First-principles data

monoclinic ZrPtS3Se in Cm by r²SCAN (remark: doubtful: it includes the strain energy of another functional's geometry) → E_form -1.01 eV atom⁻¹
monoclinic NaAgAu2Se2 (sodium silver gold selenide) in C2/m by optB88-vdW → E_form -0.29 eV atom⁻¹
cubic HfPtSi (hafnium platinum silicide) in F-43m by GGA-PBEsol → E_form -1.05 eV atom⁻¹
tetragonal Mg-Nb-Pt compound MgNbPt2 in P4/mmm by HSE06 (remark: doubtful) → electronic DOS in a window of about ±0.2 eV centered on the Fermi energy 0.285 states/eV per atom, average Fermi velocity 7.942 10⁵ m/s
tetragonal Ni5InP (nickel indium phosphide) in P4/mmm by r²SCAN → cell volume per atom 12.1 Å³/atom
orthorhombic Pd-Au-In compound PdAuIn in Imma by GGA-PBEsol → lowest zone-center optical phonon frequency (negative if imaginary) 28.39 cm^-1
trigonal Ga2BP3 in P3m1, (0001)-plane biaxial strain: -2.25%, cell clamped out of plane by r²SCAN → average nearest-neighbour interatomic distance 2.136 Å, distance from phosphorus to the closest atom in its first coordination shell 1.952 Å, distance from phosphorus to the furthest atom in its first coordination sphere 2.328 Å
rhombohedral Y6SbO12 in R-3 by r²SCAN → computed electronic band gap 0.00 eV
InRh2NiC in P4/mmm by HSE06 → lowest zone-center optical phonon frequency (negative if imaginary) 119.4 cm^-1
rhombohedral NaRuF6 (sodium ruthenium fluoride) in R-3, +1% (0001) biaxial strain by BLYP → largest atomic spin magnetic moment 1.990 μB, E_strain 0.337 meV/atom, average in-plane stress (σ_xx + σ_yy)/2 (tensile > 0) 0.480 GPa
monoclinic In2AlGaP3As in Cm, (010)-plane biaxial strain: +1%, cell clamped out of plane by GGA-PBEsol (remark: doubtful) → static dielectric constant κ 13.9
hexagonal NaBeAs (sodium beryllium arsenide) in P-6m2 by GGA-PBEsol (remark: doubtful) → electron effective mass m* 0.38 m_0
SrPbFeTaO6 in F-43m by PET-OMat-S (machine-learned potential) (remark: not the ground state; without LO-TO splitting) → ω_max(Γ) 878 cm^-1
tetragonal Zn2SnSiAs4 in I-42m by GGA-PBEsol → lowest zone-center optical phonon frequency (negative if imaginary) 63.55 cm^-1
monoclinic BaSrMgTeO6 in Cm by GGA-PBEsol → E_form -2.38 eV atom⁻¹
cubic Ba2IrNiO6 (barium iridium nickel oxide) in Fm-3m, +1% (001) biaxial strain by r²SCAN → largest atomic spin magnetic moment 1.759 μB, E_strain 1.767 meV/atom
tetragonal InHCl in I4/mmm, under 4 GPa pressure by LDA → computed electronic band gap 1.76 eV
orthorhombic Zr2NbMoN4 (zirconium niobium molybdenum nitride) in Pmm2 by r²SCAN+rVV10 → cell volume per atom 11.2 Å³/atom
hexagonal ordered Si0.5Ge0.5 in P-6m2, +0.5% (0001) biaxial strain by GFN1-xTB (tight binding) → E_strain 0.585 meV/atom, average in-plane stress (σ_xx + σ_yy)/2 (tensile > 0) 0.791 GPa
monoclinic Sr5AsP7 in Cm by r²SCAN (remark: without LO-TO splitting) → ω_max(Γ) 439 cm^-1
hexagonal Zr5CN4 in P-6m2 by rev-vdW-DF2 (remark: doubtful: it includes the strain energy of another functional's geometry) → E_form -1.32 eV atom⁻¹
orthorhombic Hf2N2Se in Immm by r²SCAN (remark: doubtful) → electron effective mass m* 0.45 m_0
2H-WSe2, under 1.5 GPa pressure by GFN1-xTB (tight binding) → computed E_g (direct) 2.018 eV [measured: WSe2 (P63/mmc): smallest direct gap = 1.69 eV (as the energy of the A exciton, extrapolated to 0 K, by reflectance contrast spectroscopy, on a flake 20 nm thick)]
tetragonal ordered Al0.8Ga0.2 in I4/m, using the Al4Si cell parameters by r²SCAN → lowest zone-center optical phonon frequency (negative if imaginary) 162.1 cm^-1
Sr2PtAl in R3m, -2% uniaxial strain along [11-20] by HISS → cell volume per atom 34.2 Å³/atom
rhombohedral ordered ZnS0.75Te0.25 in R3m by vdW-DF3-opt2 → cell volume per atom 21.6 Å³/atom
TeSe2 in C2, -0.8% uniaxial strain along [010] by optPBE-vdW (remark: doubtful: it relaxed to a cell whose proportions differ from the given one's by over 8%; without LO-TO splitting) → ω_max(Γ) 175 cm^-1
hexagonal CsIrTe2 (cesium iridium telluride) in P63/mmc by PET-MAD-S 1.6 (machine-learned potential) → cell volume per atom 31.1 Å³/atom
LaAu4 in I4/mmm by PET-OMAD-S (machine-learned potential) → lowest zone-center optical phonon frequency (negative if imaginary) 22.76 cm^-1
monoclinic HfO2 in P21/c, at 2 GPa by r²SCAN → distance from hafnium to the furthest atom in its first coordination sphere 2.226 Å, relative volume change -1.018 %
cubic In4BiSb3 (indium bismuth antimonide) in P-43m by r²SCAN-L → cell volume per atom 36.5 Å³/atom
tetragonal Ba2HfSe4 (barium hafnium selenide) in I4/mmm, (001)-plane biaxial strain: +1.5%, cell clamped out of plane by mBEEF → E_strain 4.770 meV/atom, average in-plane stress (σ_xx + σ_yy)/2 (tensile > 0) 1.700 GPa